Calculations on ordered SrS0.5Se0.5 in P4/mmm, #123 with DFT (LDA) yield a formation energy from the elements of -2.36 eV/atom.

Calculations on SnO2 in Ama2 with hybrid DFT (HSE06) yield a calculated energy band gap of 4.11 eV. As measured, SnO2 (rutile, P42/mnm) has a band gap of 3.54 eV (298 K, direct).

Calculations on C3HfMoV in P-3m1, #164 with DFT (PBEsol) yield an elastic modulus C33 of 557.8 GPa, an elastic modulus C44 of 238.6 GPa, an isotropic Poisson ratio (VRH) of 0.221, a polycrystalline P-wave velocity of 7.777 km s⁻¹, a S-wave velocity of the polycrystalline material of 4.655 km s⁻¹ and a Θ_D (elastic) of 704.8 K.

With DFT (r2SCAN), we obtain for Co2Cu3NiSn6 in R-3, #148 a length of lattice vector a of 6.950 Å, a unit-cell edge length c of 15.16 Å, a mass density of 8.477 g/cm^3, an average nearest-neighbor distance ⟨d_NN⟩ of 2.550 Å, a shortest Sn–neighbor distance in the first coordination shell of 2.577 Å and a longest Sn–neighbour distance in the first coordination sphere of 2.708 Å.

Calculations on As2Ga4PSb in P-42m, #111 with PET-OMAD-S (machine-learned potential) yield a Hill shear modulus of 37.38 GPa, a VRH Young's modulus of 93.37 GPa, an elastic modulus C11 of 96.52 GPa, an elastic modulus C12 of 43.71 GPa, an elastic modulus C13 of 45.47 GPa and an elastic modulus C33 of 95.26 GPa.

With hybrid DFT (HSE06), we obtain for Ga2O5Zn2 in R3m, #160 (biaxial ε_∥ = +3%, (10-10) plane) a length of lattice vector a of 3.134 Å, a unit-cell edge length c of 34.68 Å, a mass density of 5.748 g/cm^3, an average nearest-neighbor distance ⟨d_NN⟩ of 1.951 Å, a shortest O–neighbor distance in the first coordination shell of 1.833 Å and a longest O–neighbour distance in the first coordination sphere of 2.128 Å.

With DFT (PBEsol), we obtain for AcCuOTe in P4/nmm, #129 (biaxial ε_∥ = +2%, (001) plane) a strain-induced change in total energy of 5.936 meV atom⁻¹ and a mean in-plane stress σ_∥ (positive = tensile) of 2.238 GPa.

With hybrid DFT (HSE06), we obtain for BaIrNiO6Sr in F-43m, #216 a magnetization M of 0.50 μ_B/atom.

Calculations on SeZr2 in P63/mmc, #194 with hybrid DFT (HSE06) yield a volume per atom of 21.6 Å³/atom. Measurements on SeZr2 (Pnnm) find a volume of 19.98 Å³/atom (diffraction).

With DFT (PBEsol), we obtain for Ag2Pd3Zn in P4/mmm a lowest zone-center optical phonon frequency (negative if imaginary) of 77.95 cm-1.

With DFT (PBEsol), we obtain for GaNi2Sc3 in P4/mmm, #123 a calculated energy band gap of 0.00 eV.

Calculations on Mg2Se3TeZn2 in Cm, #8 with DFT (PBEsol) yield a volume per atom of 25.7 Å³/atom.

Calculations on CoGe2PdSi2 in R-3m, #166 with DFT (PBEsol) yield a volume per atom of 15.0 Å³/atom.

With hybrid DFT (HSE06), we obtain for VCo in Pm-3m (on the lattice of VRu) an average DOS within approximately ±0.2 eV of the Fermi level of 0.197 states/eV per atom, a spin polarization ratio near the Fermi energy of 67.50 % and a largest atomic spin magnetic moment of 1.911 μ_B.

Calculations on Pb7Se6Te in R3m, #160 with DFT (PBEsol) yield an average electron effective mass of 0.37 m_e.

With DFT (r2SCAN), we obtain for arsenopyrite-type iridium pernitride (uniaxial [010] strain of +2.4%) a strain-induced change in total energy of 12.71 meV atom⁻¹ and a tension-positive uniaxial stress of 17.95 GPa.